DFT results

formula; space group; system; theory; remark; result; measured
Cd2Zn3S2Te3; R3m; +1.6% biaxial strain in the (0001) plane; DFT (r2SCAN); -; computed min. direct gap 0.612 eV; -
rhombohedral CoPtF6; R-3, #148; +1.6% biaxial strain in the (10-10) plane; revM11; -; computed energy gap 10.10 eV; -
Hg6ZnS2Se5; R3m; -; DFT-PBEsol; -; "polycrystalline shear modulus in the Voigt-Reuss-Hill approximation 15.63 GPa; VRH Young's modulus 42.83 GPa; c11 79.25 GPa; c12 42.70 GPa; c13 39.96 GPa; c33 90.67 GPa"; -
Ba4Zr3PbO12; Im-3m; -; DFT (r2SCAN); -; average electron effective mass 0.38 mₑ; -
rhombohedral Nb2Mo3; R-3m, #166; -; DFT-PBEsol; without LO-TO splitting; highest optical phonon frequency at Γ 248 1/cm; -
rhombohedral Ba2CuZn; R3m, #160; at 4.5 GPa; DFT-PBEsol; -; minimum optical phonon frequency ω_min at the Γ point (imaginary modes negative) 75.70 1/cm; -
monoclinic Cu2CdSiS2Te2; C2, #5; +1% uniaxial strain along [001]; DFT (LDA); -; average volume per atom 22.3 Å^3/atom; -
rhombohedral PdAu2Sn4; R-3m, #166; -; SevenNet-0 (machine-learned potential); doubtful: it relaxed to a cell whose proportions differ from the given one's by over 8%; average volume per atom 23.9 Å^3/atom; -
InAl2NP2; Imm2; +3% biaxial strain in the (001) plane, other dimensions held; DFT (r2SCAN); -; "avg. NN distance rNN 2.135 angstrom; shortest P–X distance (X in the first shell) 2.399 angstrom; longest P bond length in the first coordination shell 2.578 angstrom"; -
3R-WS2; R3m; +4.5% biaxial strain in the (0001) plane; rev-vdW-DF2; -; "minimum optical phonon frequency ω_min at the Γ point (imaginary modes negative) 276.2 1/cm; mean κ_lat (T = 300 K) 77.14 W/(m K); κL perpendicular to c at 300 K 113.9 W/(m K); orientation-averaged phonon thermal conductivity at 300 K for isotopically pure material 97.11 W/(m K)"; unstrained WS2 (P63/mmc): thermal conductivity = 53 W/(m K) (bilayer), thermal conductivity = 124 W/(m K) (in the basal plane, 295 K)
triclinic AgAl5; P1, #1; -; hybrid DFT (HSE06); doubtful; density of states N(E) averaged over approximately EF ± 0.2 eV 0.372 states/eV per atom; -
Li2TiF6; P-31m; +3.38% shear strain between [0001] and [1-100]; r²SCAN+D3(BJ); without LO-TO splitting; highest optical phonon frequency at Γ 612 1/cm; -
CoGe2; C2/m; -; LAK; doubtful: it includes the strain energy of another functional's geometry; enthalpy of formation 0.23 eV/atom; -
monoclinic Sc2Zn3Al; Cm, #8; -; DFT-PBEsol; -; "density of states N(E) averaged over approximately EF ± 0.2 eV 0.731 states/eV per atom; polycrystalline shear modulus in the Voigt-Reuss-Hill approximation 49.94 GPa; VRH Young's modulus 125.5 GPa; direction-averaged ωp 4.156 eV; mean ρ0 × λ over crystal directions 11.96 10⁻¹⁶ Ω m²; Poisson's ratio (Voigt–Reuss–Hill average) 0.257"; -
trigonal ordered Cd0.5Hg0.5S0.25Se0.75; P3m1, #156; -; DFT-PBEsol; -; "c44 12.23 GPa; Poisson's ratio (Voigt–Reuss–Hill average) 0.376; isotropic aggregate VP 3.291 km/s; transverse acoustic velocity vT in polycrystalline form 1.468 km/s; ΘD (elastic) 162.9 K"; -
rhombohedral AgCuBr6; R-3, #148; -; rSCAN; doubtful: it includes the strain energy of another functional's geometry; enthalpy of formation -0.25 eV/atom; -
orthorhombic Ta4W4CuRu; Cmmm, #65; -; DFT (r2SCAN); -; enthalpy of formation -0.07 eV/atom; -
monoclinic ordered Ba1.5Sr0.5SnTe3; Cm, #8; -; DFT-PBEsol; -; "transverse acoustic velocity vT in polycrystalline form 1.851 km/s; ΘD (elastic) 183.4 K"; -
tetragonal Al2SiTe; I-42d, #122; -; DFT (LDA); -; B0 59 GPa; -
tetragonal Ag5Cu; P4/mmm, #123; -; PET-OMAD-S (machine-learned potential); -; B0 119 GPa; -
hexagonal FeGe; P6/mmm, #191; -; HISS; -; average volume per atom 15.8 Å^3/atom; FeGe (P213): volume = 12.89 Å³/atom (diffraction)
tetragonal ordered Sr0.5Ca0.5F2; P4/mmm, #123; -; SCAN+rVV10; -; computed min. direct gap 7.508 eV; -
TaV5Rh2; P-4m2; -; rVV10; -; density of states N(E) averaged over approximately EF ± 0.2 eV 0.880 states/eV per atom; -
tetragonal NiRhCo8; P4/m, #83; -; hybrid DFT (HSE06); doubtful: the cells may be in different spin or electronic states, so their differences needn't come from the stated change; average volume per atom 12.1 Å^3/atom; -
orthorhombic CaSiPAs; I212121, #24; -; DFT (r2SCAN); -; average volume per atom 22.9 Å^3/atom; -
tetragonal CuGaCl4; I-4, #82; -; DFT-PBEsol; -; average volume per atom 25.0 Å^3/atom; CuGaCl4 (P-42c): volume = 24.90 Å³/atom (288 K, diffraction)
monoclinic IO2F; Cc, #9; +2% biaxial strain in the (010) plane; rVV10; -; "longest O bond length in the first coordination shell 1.889 angstrom; strain along the (010) plane normal -1.535 %"; -
orthorhombic InAl2As3; Imm2, #44; -1.2% biaxial strain in the (001) plane; hybrid DFT (HSE06); -; "computed min. direct gap 1.963 eV; strain energy Es 2.466 meV per atom; mean in-plane normal stress in the tension-positive convention -1.335 GPa"; -
monoclinic Ag2Cu3Al2; C2/m, #12; -1% uniaxial strain along [001]; DFT (r2SCAN); -; average volume per atom 13.9 Å^3/atom; -
Ag2AsS3; Imm2; -3% biaxial strain in the (100) plane; TM; doubtful: it relaxed to a cell whose proportions differ from the given one's by over 8%; "density of states N(E) averaged over approximately EF ± 0.2 eV 0.596 states/eV per atom; strain energy Es 9.123 meV per atom; mean in-plane normal stress in the tension-positive convention -2.218 GPa"; -
rhombohedral ordered Cd0.75Mg0.25S0.5Se0.5; R3m, #160; -; DFT-PBEsol; -; B0 55 GPa; -
tetragonal BaMg2ZnGa; I4mm, #107; -; PET-MAD-S 1.6 (machine-learned potential); -; B0 33 GPa; -